DFT results

Q: What does MACE-MPA-0 (machine-learned potential) give for KTlTeSe4 (Cm)?
A: The volume is 31.8 Å³ per atom.

Task: estimate the r²SCAN result for Al3YSc2N6 (P3m1) (remark: doubtful).
Answer: lattice thermal conductivity along the c axis at 300 K 7.792 W/(m K)

Task: estimate the MACE-MPA-0 (machine-learned potential) result for Pt2FeHf (P4/mmm).
Answer: highest zone-centre vibration of the computed cell 203.4 cm⁻¹

Q: What does HSE06 give for IrGe (P4/nmm)?
A: The volume is 14.9 Å³ per atom.
In experiments on IrGe (Pnma), the volume is 15.37 Å³/atom (diffraction).

Q: What does PBEsol give for InSc2N (P6_3/mmc)?
A: The bulk modulus is 109 GPa.

Q: What does HSEsol give for VMoIrAu (Pmmm)?
A: The volume is 14.3 Å³ per atom.

Q: What does GFN1-xTB (tight binding) give for InGaPAs (P3m1) (+0.8% biaxial strain in the (10-10) plane) (remark: without LO-TO splitting)?
A: The highest zone-center phonon frequency is 370 cm⁻¹.

Task: estimate the r²SCAN result for ordered AlP0.5Sb0.5 (Pmc2_1) (-0.5% biaxial strain in the (001) plane).
Answer: theoretical band gap 1.17 eV

Task: estimate the PBEsol result for TaNbRh4Al6 (I4/mmm).
Answer: bulk modulus 189 GPa

Q: What does BEEF-vdW give for FeIr7 (Fm-3m) (remark: not the ground state)?
A: The bulk modulus is 295 GPa.

Q: What does r²SCAN give for TiCuIn (P63/mmc)?
A: The density is 7.575 g/cm³, the mean distance to the nearest neighbour is 2.677 Å, the lattice constant a is 4.449 Å, the lattice constant c is 5.785 Å and the mean distance from the Ti site to its 14 nearest neighbours is 2.940 Å.

Q: What does PET-MAD-S 1.6 (machine-learned potential) give for ZnPtMg2 (P4/mmm)?
A: The shear modulus (Hill average) is 41.50 GPa, the Young's modulus (Hill average) is 108.0 GPa, the Poisson's ratio (Hill average) is 0.301, the longitudinal speed of sound in a polycrystal is 4.270 km/s, the transverse speed of sound in a polycrystal is 2.279 km/s and the elastic Debye temperature is 300.4 K.

Task: estimate the HSE06 result for In2Rh (I4/mcm).
Answer: density of states within about 0.4 eV of the Fermi level 0.409 states/eV per atom and highest zone-centre vibration of the computed cell 231.1 cm⁻¹

Task: estimate the r²SCAN result for Mo5Ta (Cmmm) (-1% biaxial strain in the (001) plane).
Answer: lowest optical phonon at the zone centre (negative if imaginary) 161.9 cm⁻¹

Q: What does r²SCAN give for Ca4Te3O (Pm-3m)?
A: The formation energy is -1.82 eV per atom.

Q: What does WC give for Ni4Pt (I4/m) (-4.5% uniaxial strain along [110])?
A: The net magnetic moment is 0.57 μB per atom.